Task: estimate the hybrid DFT (HSE06) result for arsenopyrite-type iridium pernitride.
Answer: calculated band gap 1.05 eV

Q: What does hybrid DFT (HSE06) give for Eu$_{4}$Sb$_{2}$O (#139) ((001) plane strained biaxially by +2.4%)?
A: The calculated band gap is 0.00 eV.

Q: What does HLE17 give for ordered Cs$_{3}$Ta$_{0.5}$Nb$_{0.5}$Se$_{4}$ (#215) (at the lattice parameters of Cs$_{6}$TaNbPo$_{8}$)?
A: The calculated band gap is 2.34 eV.

Task: estimate the hybrid DFT (HSE06) result for the rubidium strontium bismuth oxide RbSr$_{2}$BiO$_{5}$ (#71).
Answer: calculated band gap 2.89 eV

Task: estimate the hybrid DFT (HSE06) result for the Ni-Co-Al compound Ni$_{2}$Co$_{4}$Al$_{3}$ (#164).
Answer: calculated band gap 0.00 eV

Task: estimate the hybrid DFT (HSE06) result for Ac$_{2}$HfN$_{2}$S$_{2}$ (#139).
Answer: calculated band gap 1.98 eV

Task: estimate the DSH result for AlBN$_{2}$ (#160) (at the lattice parameters of GaBN$_{2}$).
Answer: calculated band gap 5.08 eV

Q: What does WC give for the potassium tin arsenide KSnAs (#186) ((10$\bar{1}$0) plane strained biaxially by +2%)?
A: The calculated band gap is 0.37 eV.
Measurements on unstrained KSnAs (P63mc) find a band gap of 0.65 eV (powder, diffuse reflectance).

Q: What does BEEF-vdW give for HfTa2C (Cmmm) (Cmmm order with 44% unlike pairs)?
A: The calculated band gap is 0.00 eV.

Task: estimate the hybrid DFT (HSE06) result for the Y-Hf-Ir compound Y$_{2}$HfIr$_{3}$ (#123).
Answer: calculated band gap 0.00 eV

Task: estimate the DFT-LDA result for the Mg-Zn-Al compound Mg$_{2}$ZnAl (#194).
Answer: calculated band gap 0.00 eV

Task: estimate the OFR2 result for ordered KZr$_{0.5}$Ti$_{0.5}$O$_{3}$ (#8) ([100] axis strained by +1.6%, remaining dimensions unchanged).
Answer: calculated band gap 2.29 eV